We ran r2SCAN+rVV10 on CrOF₂ in Cc, #9 and found that its average volume per atom is 11 Å³ per atom.
We ran PBE on Rh₂Ge in Pnma, #62 and found that its average volume per atom is 14 Å³ per atom. In the lab, Rh2Ge (Pnma) shows a volume of 13.73 Å³/atom (diffraction).